Computed values

| Crystal | Space group | Functional | Result | expt. |
|---|---|---|---|---|
| MnPb8O | Cm | r²SCAN | calculated density 10.50 g/cm³; energy above the convex hull of competing phases 48 meV per atom; cohesive energy E_c 3.19 eV atom⁻¹; density of states at the Fermi level 0.42 per eV per atom | - |
| AgIrF6 | R-3 | r²SCAN | average volume per atom 14 A^3/atom | - |
| LiNb2O5(OH) | No. 1 | r2SCAN+rVV10 | magnetic moment per atom 0.0 μB/atom | - |
| VCo6Be16 | No. 227 | r²SCAN | compression modulus 143 GPa | - |
| TlSe-type KInS2 | - | r2SCAN+rVV10 | magnetic moment per atom 0.0 μB/atom | - |
| germanium difluoride | No. 19 | r²SCAN | magnetic moment per atom 0.0 μB/atom | - |
| CuAl2Cr3Se8 | R3m | r²SCAN | calculated smallest direct gap 1.11 eV | - |
| tricobalt tetrasulfide | No. 164 | r²SCAN | formation energy -0.4 eV atom⁻¹ | Co3S4 (cubic, Fd-3m): formation enthalpy -359 kJ/mol (298 K) |
| Ti2H3 | No. 224 | PBE | calculated density 3.91 g/cm³; energy above the convex hull of competing phases 11 meV per atom; cohesive energy E_c 3.91 eV atom⁻¹; density of states at the Fermi level 0.77 per eV per atom | - |
| Heusler Pd2ZrAl | - | r²SCAN | formation energy -0.8 eV atom⁻¹ | - |
| Ga4B6O15 | No. 146 | r²SCAN | average volume per atom 11 A^3/atom | - |
| Rb2YBiS4 | No. 166 | r2SCAN+rVV10 | magnetic moment per atom 0.0 μB/atom | - |
| KSc2PS2 | R-3m | r2SCAN+rVV10 | energy above the convex hull of competing phases 35 meV per atom | - |
| CaCuAs | No. 194 | HSE06 | calculated smallest direct gap 1.28 eV | - |
| KB2H7 | No. 44 | PBE | magnetic moment per atom 0.0 μB/atom | - |
| ThNi3Pt2 | P6/mmm | r²SCAN | magnetic moment per atom 0.3 μB/atom | - |
| FeS | P42/mmc | r²SCAN | formation energy -0.5 eV atom⁻¹ | FeS (α, iron-rich pyrrhotite): formation enthalpy -100 kJ/mol, or -0.5182 eV/atom |
| NaBe(SO4)(OH) | No. 14 | r2SCAN+rVV10 | formation energy -1.9 eV atom⁻¹ | - |
| PtCOI2 | No. 2 | r2SCAN+D4 | formation energy -0.4 eV atom⁻¹ | - |
| K3TiS4 | C2/m | r2SCAN+rVV10 | average volume per atom 30 A^3/atom | - |
| Cs3Fe2Cl9 | P-3m1 | r2SCAN+U | average volume per atom 29 A^3/atom | Cs3Fe2Cl9 (P63/mmc): volume 28.79 Å³/atom (diffraction) |
| chiolite (Na5Al3F14) | - | r2SCAN+rVV10 | magnetic moment per atom 0.0 μB/atom | - |
| Cu2CdO2 | P41212 | r²SCAN | magnetic moment per atom 0.0 μB/atom | - |
| TiCl3 | C2/m | r2SCAN+U+rVV10 | calculated density 2.64 g/cm³; energy above the convex hull of competing phases -108 meV per atom | TiCl3 (phase not stated): density 2.66 g/cm³ (298 K, printed as relative density) |
| Ba3Tb8C4Cl14 | No. 147 | r2SCAN+rVV10 | average volume per atom 26 A^3/atom | - |
| La2TeI2 | No. 166 | r²SCAN | magnetic moment per atom 0.0 μB/atom | - |
| LiMn2CuP2 | No. 93 | r²SCAN | calculated density 4.41 g/cm³; energy above the convex hull of competing phases 10 meV per atom; cohesive energy E_c 3.68 eV atom⁻¹ | - |
| uranium trioxide | No. 10 | r²SCAN | calculated electronic band gap 2.1 eV | UO3 (Pm-3m): band gap 2.17 eV (experimental value quoted from Idriss) |
| Zn2Si2AsP3 | C2 | an optimally tuned hybrid (PBE-based, with a spin-orbit correction) | calculated E_g^dir − E_g (optimally tuned hybrid) 0.00 eV | - |
| ScZrAsTe | No. 160 | r²SCAN | magnetic moment per atom 0.0 μB/atom | - |
| manganese selenide | No. 164 | r²SCAN | magnetic moment per atom 0.0 μB/atom | - |
| arsenic trioxide | No. 43 | r2SCAN+rVV10 | calculated density 3.93 g/cm³; energy above the convex hull of competing phases 21 meV per atom; cohesive energy E_c 4.21 eV atom⁻¹ | As2O3 (amorphous): density 3.738 g/cm³ (298 K); As2O3 (phase not stated): cohesive energy 4.16 eV per atom (heats of formation) |